Crystal, Symmetry, System, Theory, Remark, Result, experimental value
monoclinic Tl3In2Cl2Br3, "Cm, No. 8", -, GGA-PBEsol, -, V/N 33.4 Å^3/atom, -
tetragonal CsBeAs, "P4/nmm, No. 129", -, GW (G0W0@PBE), -, calculated band gap 1.33 eV, -
tetragonal YIrSi3, "I4mm, No. 107", -, r²SCAN, -, V/N 17.1 Å^3/atom, -
K2PoI6, I4/m, -, GGA-PBEsol, -, heat of formation -1.00 eV/atom, -
Sc6Co3RuNi2, I4mm, -, r²SCAN, -, V/N 15.7 Å^3/atom, -
rhombohedral HfSe2, "R-3m, No. 166", pressure: 1 GPa, LDA, doubtful: the gap is so narrow that the bands may be crossed or inverted, calculated minimum direct energy gap 1.257 eV, "HfSe2 (1T, P-3m1) at ambient pressure: smallest direct gap 2.02 eV (reflectivity)"
SnPb2Si, R3m, -, HISS, doubtful: the cell and its end members may not have kept one structure, ΔH_mix relative to SnSi3 (R3m) and SnPb3 (R3m) 164.5 meV per atom, -
cubic MgRuTe, "F-43m, No. 216", -, GGA-PBEsol, -, heat of formation -0.07 eV/atom, -
trigonal CrTiSiC3, "P3m1, No. 156", -, MACE-MPA-0 (machine-learned potential), without LO-TO splitting, highest optical phonon frequency at Γ 620 cm-1, -
Cr2Ir, Cmcm, +1.12% shear strain between [100] and [010], GGA-PBEsol, without LO-TO splitting, highest optical phonon frequency at Γ 274 cm-1, -
hexagonal La2Cu2SbP, "P-6m2, No. 187", with the lattice vectors of La2Pt2SbP, HISS, -, calculated band gap 0.00 eV, -
Ag4RhNi, I422, -, PBEsol+SOC, -, density of states within about 0.2 eV of the Fermi energy 0.662 states/eV per atom; maximum spin magnetic moment on a single atom 0.591 μ_B; largest orbital moment magnitude on any atom 0.047 μ_B, -
Zn6S4SeTe, P3m1, -, GGA-PBEsol, -, G_VRH 30.96 GPa; VRH-averaged elastic modulus E 80.81 GPa; C11 113.6 GPa; C12 51.42 GPa; C13 40.27 GPa, -
orthorhombic BaSrCu3O5, "Amm2, No. 38", ε_biax = -1% in the (001) plane, MACE-MPA-0 (machine-learned potential), -, V/N 14.4 Å^3/atom, -
rhombohedral CuCNSe, "R3m, No. 160", -, LDA, -, V/N 18.4 Å^3/atom, -
monoclinic K2PbI4, "C2/m, No. 12", -, GGA-PBEsol, -, static dielectric constant ε_0 11.3, -
orthorhombic TaPt, "Cmcm, No. 63", ε_biax = -3% in the (010) plane, GGA-PBEsol, doubtful, energy difference ΔE with respect to the unstrained lattice 36.64 meV per atom, -
NaScSe2, R3m, -, HSE06, -, calculated band gap 2.25 eV, -
tetragonal Mg4AgAl, "I422, No. 97", -, r²SCAN, -, ρλ along the c-axis 13.94 10⁻¹⁶ Ω m², -
trigonal SrVAsO6, "P312, No. 149", -, HSE06, -, calculated minimum direct energy gap 3.296 eV; G_VRH 50.21 GPa; VRH-averaged elastic modulus E 131.9 GPa; C11 262.3 GPa; C12 134.7 GPa; C13 56.21 GPa, -
tetragonal ZnPbBi2, "I-42d, No. 122", with the lattice vectors of ZnSnBi2, vdW-DF-cx, -, density of states within about 0.2 eV of the Fermi energy 0.204 states/eV per atom, -
1T-ZrTe2, "P-3m1, No. 164", "+4.5% strain along [1-100], no Poisson relaxation", r2SCAN+D3(BJ), -, "density of states within about 0.2 eV of the Fermi energy 0.168 states/eV per atom; mean carrier speed at the Fermi energy 3.263 10⁵ m/s; energy difference ΔE with respect to the unstrained lattice 13.84 meV per atom; σ (uniaxial, tension positive) 3.154 GPa", -
orthorhombic ScGe2, "Cmcm, No. 63", ε_biax = -1% in the (001) plane, HSE06, -, calculated band gap 0.00 eV, "unstrained ScGe2 (Cmcm): band gap 0 eV (a metal, no gap)"
monoclinic LiHTe, "P21/m, No. 11", -, r²SCAN, doubtful: it relaxed to a cell whose proportions differ from the given one's by over 8%; without LO-TO splitting, highest optical phonon frequency at Γ 2116 cm-1, -